* In2NAs in Pmn21, no. 31: PET-OMat-S+D3(BJ) (machine-learned potential) energy of formation 0.04 eV/atom
* Ba2SrCl6 in P-62m, no. 189: rSCAN (remark: doubtful: it includes the strain energy of another functional's geometry) energy of formation -2.88 eV/atom
* Sb4SeTe5 in P2/m: PET-OMat-S+D3(BJ) (machine-learned potential) energy of formation -0.16 eV/atom
* zinc blende magnesium telluride: PBEsol+SOC (remark: doubtful: it includes the strain energy of another functional's geometry) energy of formation -0.81 eV/atom; vs experiment: MgTe (P63mc): formation enthalpy -208 kJ/mol (powder, tabulated experimental enthalpy)
* Th2CoAu3 in P-6m2, no. 187: r2SCAN meta-GGA energy of formation -0.51 eV/atom
* In2Ga2AlSbAs4 in Cm: MACE-MPA-0 (machine-learned potential) energy of formation -0.27 eV/atom
* ScGa3Al2N6 in P3m1: r2SCAN meta-GGA (remark: doubtful: it includes the strain energy of another functional's geometry) energy of formation -1.16 eV/atom
* Sc5InN6 in C2/m: PET-MAD-S 1.6 (machine-learned potential) energy of formation -1.84 eV/atom
* Mg3ZnO4 in Pmmm: MACE-MPA-0 (machine-learned potential) energy of formation -2.49 eV/atom
* TiSSe in R3m, no. 160, isolated sheet, thickness 1 layer: PBE+D3(BJ) energy of formation -1.03 eV/atom
* ordered In0.75Ga0.25Se0.75S0.25 in Pm, no. 6, isolated sheet, thickness 1 layer: SevenNet-l3i5+D3(BJ) (machine-learned potential) energy of formation -0.46 eV/atom
* CoRu2Ni2Si10 in Imm2, no. 44: MACE-MPA-0 (machine-learned potential) energy of formation -0.38 eV/atom
* Mg2ZnCd3O6 in Cm, no. 8: SevenNet-l3i5 (machine-learned potential) energy of formation -1.61 eV/atom
* ordered Ga0.8Al0.2As0.3P0.1Sb0.6 in P1, no. 1: PBE+D3 (remark: doubtful: it includes the strain energy of another functional's geometry) energy of formation -0.24 eV/atom
* Sc2TiSiO7 in Cm, no. 8: DFT-LDA energy of formation -3.60 eV/atom
* Cu3Sn in P63/mmc, no. 194: DFT (PBE) energy of formation 0.00 eV/atom; vs experiment: Cu3Sn (orthorhombic Cu3Ti type, Pmmn): formation enthalpy -32.8 kJ/mol
* Cd2SeSO8 in Amm2: DFT-LDA (remark: doubtful: it includes the strain energy of another functional's geometry) energy of formation -1.27 eV/atom
* ruthenium oxide (RuO2) in P42/mnm, no. 136: DFT (PBE) energy of formation -1.03 eV/atom; vs experiment: formation enthalpy -72.8 kcal/mol, or -1.05 eV/atom (298 K)
* MgZnHf2O6 in R3: r2SCAN meta-GGA (remark: doubtful: it includes the strain energy of another functional's geometry) energy of formation -3.14 eV/atom
* FeCoP in Pnma, no. 62: DFT (PBEsol) energy of formation -0.66 eV/atom
* ordered Sn0.25Si0.25Ge0.5 in P3m1, no. 156: PET-MAD-S 1.6 (machine-learned potential) energy of formation 0.10 eV/atom
* ordered Sn0.5Ge0.5Sb2Te4 in Cm, no. 8: DFT-LDA energy of formation -0.12 eV/atom
* ordered MgSn1.5Ge1.5O4 in Pm, no. 6: DFT (PBEsol) energy of formation -1.57 eV/atom
* TiVSi4 in P2/c, no. 13: revPBE (remark: doubtful: it includes the strain energy of another functional's geometry) energy of formation -0.48 eV/atom
* Fe3C2 in I4/mmm, no. 139: DFT (PBEsol) (remark: doubtful: it includes the strain energy of another functional's geometry) energy of formation 0.29 eV/atom
* ordered Sr0.5Ca1.5HfSnO6 in P-4, no. 81: MACE-MPA-0 (machine-learned potential) energy of formation -2.94 eV/atom
* RhCoAl2 in P4/mmm, no. 123: PET-OMat-S (machine-learned potential) energy of formation -0.83 eV/atom
* Na2GeS3 in Cmc21, no. 36: AM05 (remark: doubtful: it includes the strain energy of another functional's geometry) energy of formation -0.78 eV/atom
* BiSbTeSe2, isolated sheet: r2SCAN meta-GGA (remark: doubtful: it includes the strain energy of another functional's geometry) energy of formation -0.26 eV/atom
* WMo2ReS8 in Pm, no. 6: PET-MAD-S 1.6 (machine-learned potential) (remark: doubtful: it includes the strain energy of another functional's geometry) energy of formation -0.84 eV/atom
* stage-2 lithiated graphite (LiC12), isolated sheet, thickness 1 layer: PBE+D3(BJ) energy of formation -0.04 eV/atom
* TiW3 in Fm-3m, no. 225: MACE-MPA-0 (machine-learned potential) energy of formation -0.07 eV/atom